RbLi3Te2 [C2/m]
functional: r2SCAN+SOC
r2SCAN gap with the coupling: 2.78 eV

Lu$_{2}$GeI$_{2}$ [R$\bar{3}$m, No. 166]
functional: r2SCAN+SOC
r2SCAN gap with the coupling: 0.25 eV

Ba$_{3}$P$_{2}$S$_{8}$ [P2$_{1}$/c, No. 14]
functional: r2SCAN+SOC
r2SCAN gap with the coupling: 2.55 eV

BaAgScSe$_{2}$S [Cmcm, No. 63]
functional: r2SCAN+SOC
r2SCAN gap with the coupling: 1.26 eV

ZrTeO$_{5}$ [C2/c, No. 15]
functional: r2SCAN+SOC
r2SCAN gap with the coupling: 2.57 eV

CsLiAg$_{2}$Br$_{4}$ [I222, No. 23]
functional: r2SCAN+SOC
r2SCAN gap with the coupling: 2.19 eV

C$_{12}$H$_{8}$CdI$_{2}$N$_{2}$ [C2/c, No. 15]
functional: r2SCAN+SOC
r2SCAN gap with the coupling: 2.16 eV

C$_{4}$H$_{7}$NO$_{6}$P$_{2}$S$_{2}$ [P$\bar{1}$, No. 2]
functional: r2SCAN+SOC
r2SCAN gap with the coupling: 3.05 eV

K2UO4 [Pbam]
functional: r2SCAN+SOC
r2SCAN gap with the coupling: 1.98 eV

CuTaS3 [Pnma]
functional: r2SCAN+SOC
r2SCAN gap with the coupling: 0.61 eV
lab value: optical gap = 1.0 eV (roughly, at an unstated temperature, by diffuse reflectance, on a powder)

Na2Pb(SeO4)2 [R-3m]
functional: r2SCAN+SOC
r2SCAN gap with the coupling: 3.82 eV

NaTl2GaI4 [P2/m]
functional: r2SCAN+SOC
r2SCAN gap with the coupling: 1.70 eV

LaSbS$_{3}$ [Pnma, No. 62]
functional: r2SCAN+SOC
r2SCAN gap with the coupling: 1.20 eV

C$_{5}$H$_{11}$N$_{2}$O$_{5}$P [P$\bar{1}$, No. 2]
functional: r2SCAN+SOC
r2SCAN gap with the coupling: 3.74 eV

Sc2WO6 [P321]
functional: r2SCAN+SOC
r2SCAN gap with the coupling: 3.43 eV

ordered In$_{0.75}$Al$_{0.25}$N [Cm, No. 8]
functional: r2SCAN+SOC
r2SCAN gap with the coupling: 0.74 eV

Ag$_{4}$B$_{9}$Se$_{9}$ [P$\bar{1}$, No. 2]
functional: r2SCAN+SOC
r2SCAN gap with the coupling: 1.21 eV

RbPH$_{2}$ [C2/c, No. 15]
functional: r2SCAN+SOC
r2SCAN gap with the coupling: 2.47 eV

ordered Rb$_{0.2}$K$_{0.8}$Cl [C2/m, No. 12]
functional: r2SCAN+SOC
r2SCAN gap with the coupling: 5.81 eV

CuZn$_{3}$InS$_{5}$ [P1, No. 1]
functional: r2SCAN+SOC
r2SCAN gap with the coupling: 1.30 eV

CsGeIBr2 [P4/mmm]
functional: r2SCAN+SOC
r2SCAN gap with the coupling: 0.32 eV

CuGeON [Pmc2$_{1}$, No. 26]
functional: r2SCAN+SOC
r2SCAN gap with the coupling: 1.17 eV

Cs$_{2}$AlF$_{5}$ [Pmn2$_{1}$, No. 31]
functional: r2SCAN+SOC
r2SCAN gap with the coupling: 6.88 eV

Tl2ICl [R3m]
functional: r2SCAN+SOC
r2SCAN gap with the coupling: 2.04 eV

RbNa(SH)2 [I4/m]
functional: r2SCAN+SOC
r2SCAN gap with the coupling: 3.93 eV

SrGaPO [P63mc]
functional: r2SCAN+SOC
r2SCAN gap with the coupling: 2.35 eV

Na3SbO4 [P2/c]
functional: r2SCAN+SOC
r2SCAN gap with the coupling: 3.08 eV

C$_{6}$H$_{5}$ClN$_{2}$O [P2$_{1}$/c, No. 14]
functional: r2SCAN+SOC
r2SCAN gap with the coupling: 3.90 eV

C14H13NO3S [P-1]
functional: r2SCAN+SOC
r2SCAN gap with the coupling: 2.90 eV

C8H5KO4 [Pca21]
functional: r2SCAN+SOC
r2SCAN gap with the coupling: 3.74 eV

Rb$_{6}$H$_{2}$ICl$_{3}$ [C2/m, No. 12]
functional: r2SCAN+SOC
r2SCAN gap with the coupling: 3.85 eV

LaCu$_{3}$Se$_{3}$ [R$\bar{3}$, No. 148]
functional: r2SCAN+SOC
r2SCAN gap with the coupling: 1.26 eV